Computed values

[PBEsol] Sr2HfTiO6 (P4/mmm), -2.4% biaxial strain in the (001) plane, other dimensions held: mean distance to the nearest neighbour = 2.098 Å, shortest distance from Ti to its first shell of neighbours = 1.892 Å, longest distance from Ti to its first shell of neighbours = 2.009 Å
[MACE-MPA-0+D3(BJ) (machine-learned potential)] YAlO₃ (C2/m): bulk modulus = 165 GPa [experiment: YAlO3 (Pnma): bulk modulus 204 GPa (room-temperature measured value quoted from Poirier)]
[B3LYP] Mg3SeTe2 (I-4m2): calculated band gap = 3.51 eV
[PBEsol] antiperovskite Cr₃GaN, biaxial ε∥ = -1.2%, (001) plane: density of states within about 0.2 eV of the Fermi level = 0.963 states/eV per atom, energy relative to the unstrained cell = 6.268 meV/atom, mean in-plane stress, positive in tension = -7.664 GPa
[LDA] Ge₄SnS₃Te₂ (I4mm) (remark: doubtful: the gap is so narrow that the bands may be crossed or inverted): calculated smallest direct gap = 0.329 eV
[PBEsol] Mg₂Sc (P6₃/mmc), at the lattice parameters of Mg₂Y: density of states within about 0.2 eV of the Fermi level = 1.187 states/eV per atom
[GW (G0W0 from PBE)] HfTiCl₈ (P2): calculated smallest direct gap = 5.076 eV
[PBEsol] zinc-blende CdTe (F4̄3m), biaxial ε∥ = -1%, (001) plane: energy relative to the unstrained cell = 0.988 meV/atom, mean in-plane stress, positive in tension = -0.412 GPa
[RPBE] TiRuNiAl (P4mm) (remark: doubtful): mean Fermi velocity = 3.565 10⁵ m/s
[PET-OMAD-S (machine-learned potential)] SiS₂ (P6₃/mmc) (remark: doubtful: it includes the strain energy of another functional's geometry): energy relative to the Ibam structure = 457.9 meV/atom
[LDA] PbSiAs2 (R3m): formation energy = 0.15 eV per atom
[PBEsol] Al₂PAs (R3̄m): volume = 17.0 Å³ per atom
[PET-MAD-S 1.6 (machine-learned potential)] B2 RuHf (Pm3̄m): volume = 17.0 Å³ per atom [experiment: volume 16.77 Å³/atom (diffraction)]
[PBE] PtAu (P6̄m2): bulk modulus = 189 GPa
[PET-OMAD-S (machine-learned potential)] Ca₃SiS (Pm3̄m): volume = 27.8 Å³ per atom
[HSEsol] HfO2, sheet, -1.2% biaxial strain in its plane: electron affinity = 2.79 eV